Calculated properties

CHGNet 0.3.0 (machine-learned potential) gives zinc blende indium phosphide (space group F-43m) (+3% (001) biaxial strain) a softest optical mode frequency at q = 0 (negative if unstable) of 184.6 1/cm. SevenNet-l3i5 (machine-learned potential) gives Cl3Co2N3Sc2 (space group P-6m2) (remark: not the ground state) a mean atomic volume of 15.8 Å3/atom. r²SCAN+rVV10 gives AlCZr2 MAX phase (space group P63/mmc) (-2% (0001) biaxial strain) a density of states within about 0.2 eV of the Fermi energy of 0.323 states/eV per atom. DFT (LDA) predicts that PdSe4Sn (space group P2/m) has a density of states within about 0.2 eV of the Fermi energy of 0.259 states/eV per atom. MS2 gives β-quartz germania (space group P6222) a calculated energy gap of 3.33 eV. Experiment gives GeO2 (rutile, P42/mnm) a band gap of 4.68 eV. DFT (r2SCAN) predicts that MoSeTaTe3 (space group P-3m1) (remark: doubtful) has a density of states within about 0.4 eV of the Fermi energy of 0.407 states/eV per atom. DFT (LDA) gives monoclinic MnS4Sb2 (space group C2/m) (-1.5% (001) biaxial strain) a magnetic moment of 0.71 μ_B/atom. GW (G0W0 from PBE) gives layered hexagonal AlN (space group P63/mmc) (-1.2% uniaxial strain along [0001]) a calculated E_g (direct) of 4.851 eV. Experimentally, AlN (F-43m) has a smallest direct gap of 5.93 eV (film, spectroscopic ellipsometry). DFT-PBE predicts that Ge3Si (space group Cm) (+2.25% shear strain between [001] and [010]) has an average nearest-neighbor distance of 2.434 Å, a smallest first-neighbour distance of silicon of 2.383 Å and a maximum first-shell bond length around silicon of 2.451 Å. PBE0 predicts that As2Co2TiZr (space group P-4m2) has a calculated energy gap of 2.47 eV. DFT-PBE gives potassium tetrafluoroaluminate (space group I-4m2) a mean atomic volume of 16.8 Å3/atom. When KAlF4 (P4/mbm) is measured, the volume is 13.06 Å³/atom (diffraction). MACE-MPA-0 (machine-learned potential) predicts that Ba6GeO10Si (space group I-42m) (+0.5% (110) biaxial strain) has an energy difference ΔE with respect to the unstrained lattice of 0.350 meV/atom and a mean in-plane normal stress in the tension-positive convention of 0.622 GPa. DFT-PBEsol predicts that lead metavanadate (space group Pnma) ([001], [010] shear strain component = +3.6%) has a directionally averaged hole effective mass (harmonic mean) of 1.666 m0, an energy difference ΔE with respect to the unstrained lattice of 2.220 meV/atom and a shear component of the stress tensor of 1.558 GPa. HSE06@PBE gives a 2D form of BiLaOS2 a calculated energy gap of 1.31 eV. WC gives Co2GaAl (space group P4/mmm) (+2% uniaxial strain along [110]) a density of states within about 0.2 eV of the Fermi energy of 0.530 states/eV per atom and an average Fermi velocity of 2.516 10⁵ m/s. DFT (LDA) predicts that MgZnNBr (space group R3m) has a directionally averaged hole effective mass (harmonic mean) of 0.664 m0. DFT (LDA) gives MoReSe4 (space group P-6m2) a density of states within about 0.2 eV of the Fermi energy of 0.618 states/eV per atom, a spin polarization around the Fermi energy of 4.62 % and a maximum spin magnetic moment on a single atom of 0.183 μB. SevenNet-l3i5 (machine-learned potential) predicts that Na2Mg2GeSe (space group Pmm2) (remark: doubtful: it relaxed to a cell whose proportions differ from the given one's by over 8%; without LO-TO splitting) has a highest optical phonon frequency at Γ of 347 1/cm. DFT-PBEsol gives O8P2Pb3 (space group C2) a conduction-band effective mass of 0.73 m0. PET-OMAD-S (machine-learned potential) predicts that AlGaIn2N4 (space group Cm) (ε_[100] = +1.5%, uniaxial) has a mean atomic volume of 13.2 Å3/atom. DFT-PBE gives a sheet of SnS an average nearest-neighbor distance of 2.592 Å, a thickness d from the bottommost to the topmost atom of 2.845 Å, a cell length a of 4.081 Å, a unit-cell edge length b of 4.300 Å and an average distance from the S site to its 5 nearest neighbors of 2.907 Å. DFT (r2SCAN) predicts that BaO6Sn3Sr2 (space group C2) (-1.2% (001) biaxial strain) has a cell length a of 9.788 Å, a unit-cell edge length b of 5.783 Å, a unit-cell parameter c of 7.378 Å, a calculated density of 6.083 g/cm3, an average nearest-neighbor distance of 2.187 Å and a smallest first-neighbour distance of oxygen of 2.040 Å. GLLB-SC gives Cl6K3Sb (space group Fm-3m) a calculated energy gap of 5.22 eV. vdW-DF-cx predicts that NaAlNBr (space group R3m) has a mean atomic volume of 23.5 Å3/atom.